compound & symmetry & case & method & result & measured \\
\hline
tetragonal AgIrCu$_2$ & P4/mmm & - & AM05 & mean density of states in a window of roughly ±0.2 eV centred on E$_F$ 0.598 states/eV per atom & - \\
orthorhombic Al$_3$RhRu$_2$ & Cmmm & - & OFR2 & mean density of states in a window of roughly ±0.2 eV centred on E$_F$ 0.647 states/eV per atom & - \\
Sn3O4 & P21/c & -1% uniaxial strain along [001] & HSE12s & calculated band-gap energy 2.45 eV & Sn3O4 (P21/c): band gap = 2.61 eV (nanostructure, diffuse reflectance) \\
rhombohedral Al$_3$YO$_6$ & R3 & - & PBEsol & V/N 9.6 A^3/atom & - \\